DFT results

According to PBEsol, AuIn4 (C2/m) (-0.8% uniaxial strain along [010]) has a largest Au–ligand distance in the first coordination shell of 2.806 Å and a mean transverse normal strain of 0.217 %.
At the PBEsol level, MoO4Sn (Cmmm) (+1.2% shear deformation between [010] and [100]) shows a magnetic moment per atom of 0.00 μB per atom.
Experimentally, unstrained EuS (NaCl type, Fm-3m) has a density of 5.793 g/cm³ (powder, 303 K, X-ray diffraction). Experimentally, unstrained EuS (rocksalt, Fm-3m) has a = 5.968 Å (298.15 K). At the PBE level, rock-salt EuS (Fm-3m) (+0.8% uniaxial strain parallel to [111]) shows a cell parameter a of 5.843 Å, a ρ of 6.127 g/cc, a mean distance to the closest neighbouring atom of 2.922 Å, a minimum distance from Eu to its nearest neighbors of 2.922 Å, a largest Eu–ligand distance in the first coordination shell of 2.922 Å and a mean transverse normal strain of -0.192 %.
At the revPBE+D3(BJ) level, BeHg4SeTe4 (R3m) shows an average volume per atom of 31.2 Å³ per atom.
At the PBEsol level, a 2D sheet of Se3TeW2 (remark: doubtful) shows a CBM depth below vacuum of 3.74 eV.
According to SevenNet-l3i5 (machine-learned potential), AlInN2 (Pmn21) (remark: without LO-TO splitting) has a top zone-centre optical mode of 692 cm⁻¹.
At the HSE06@PBE level, HfO4Si (Ima2) shows a calculated Eg^dir of 6.132 eV.
According to SevenNet-0 (machine-learned potential), Li4Ag2ZnGe (R3m) has an elastic stiffness constant C44 of 11.40 GPa, a ν (Hill average) of 0.366, a polycrystalline longitudinal elastic wave velocity vl of 3.538 km/s, a polycrystalline transverse sound velocity of 1.628 km/s and a Debye temperature ΘD from the average sound velocity of 217.4 K.
According to SevenNet-l3i5 (machine-learned potential), Ni7Ru (Im-3m) has an elastic stiffness constant C11 of 192.4 GPa, an elastic stiffness constant C12 of 233.3 GPa and an elastic stiffness constant C44 of 144.2 GPa.
According to PBEsol, Nb3Co3GeSi2 (P-6) has a magnetic moment per atom of 0.12 μB per atom.
According to PBE, YGaAl2O6 (R32) has an average volume per atom of 10.6 Å³ per atom.
According to PBE+D3(BJ), TaMoS4 (P-6m2) (-0.5% biaxial strain in the (0001) plane) (remark: without LO-TO splitting) has a top zone-centre optical mode of 450 cm⁻¹.
At the PBE level, MnCoNi4Al4 (P4mm) shows an E_form of -0.53 eV atom⁻¹.
At the PBEsol level, InN2Sc (R-3m) (biaxial ε∥ = -1%, (10-10) plane) shows a lowest zone-centre optic mode frequency (negative when imaginary) of 139.6 cm⁻¹.
According to PBEsol, LaCoO2Se (Pmm2) has a calculated electronic band gap of 0.00 eV.
In experiments on unstrained HfO2 (monoclinic, P21/c), the band gap is 5.8 eV. At the PBEsol level, monoclinic HfO2 (P21/c) (-1% biaxial strain in the (010) plane) shows a calculated electronic band gap of 4.10 eV.
According to r²SCAN, AlNb2O8Sc (C222) (under biaxial strain of +3.6% in the (010) plane, other dimensions fixed) has an E(ε) − E(0) of 43.07 meV/atom and an avg. in-plane stress (+ = tension) of 14.56 GPa.
At the PBEsol level, BiCs2I6Li (P4/mmm) (remark: doubtful: the gap is so narrow that the bands may be crossed or inverted) shows a calculated Eg^dir of 0.084 eV.
According to MACE-MPA-0 (machine-learned potential), CdFeTe2 (P-4m2) has a bulk modulus B0 of 41 GPa.
At the r²SCAN level, Al2O5Zr (Cmcm) (biaxial ε∥ = +1%, (001) plane) shows an electron band mass of 1.45 mₑ.
According to PET-OMat-S (machine-learned potential), NSc3Y (Pm-3m) has an E_form of -0.54 eV atom⁻¹.
According to MACE-MPA-0 (machine-learned potential), Si8Ti3W4Zr (Pm) (remark: doubtful: it relaxed to a cell whose proportions differ from the given one's by over 8%) has a shear modulus (VRH average) of 74.75 GPa, a Hill-averaged Young's modulus of 195.7 GPa, a ν (Hill average) of 0.309, a polycrystalline longitudinal elastic wave velocity vl of 5.662 km/s, a polycrystalline transverse sound velocity of 2.976 km/s and a Debye temperature ΘD from the average sound velocity of 404.5 K.
At the PBE+D3(BJ) level, ReSeTe (P-3m1) shows a ρ of 10.18 g/cc, a mean distance to the closest neighbouring atom of 2.581 Å, a cell parameter a of 3.330 Å and an average distance from the Re site to its 6 nearest neighbors of 2.624 Å.
At the PBE0 level, GeO6Si2 (C222) (in the SnSi2O6 lattice) shows a calculated electronic band gap of 6.39 eV.
At the PBEsol level, CCo4NNi4 (P4/mmm) shows an E_form of 0.17 eV atom⁻¹.
According to TPSS, KMgN2Y (P-4m2) (at 3 GPa) has an average volume per atom of 20.5 Å³ per atom.
According to SevenNet-l3i5+D3(BJ) (machine-learned potential), S2W (P63/mmc) (biaxial ε∥ = +4.5%, (0001) plane) has an E(ε) − E(0) of 58.33 meV/atom and an avg. in-plane stress (+ = tension) of 11.18 GPa.
At the LDA level, Hf2O6PbSr (P4/mmm) (in the SrPbTi2O6 lattice) (remark: doubtful) shows an electron band mass of 0.87 mₑ.
At the r²SCAN level, BaNbO6SrZr (Pmmm) shows an average volume per atom of 14.0 Å³ per atom.
At the LDA level, NbSe4V (P-6m2) (biaxial ε∥ = -0.8%, (0001) plane) shows a magnetic moment per atom of 0.13 μB per atom.
According to PBEsol, PbHfO3 (Pm-3m) (on the lattice of PbRuO3) (remark: without LO-TO splitting) has a top zone-centre optical mode of 778 cm⁻¹.
According to PET-OMat-S+D3(BJ) (machine-learned potential), ZnCdAl4Se8 (C2) has an E_form of -0.78 eV atom⁻¹.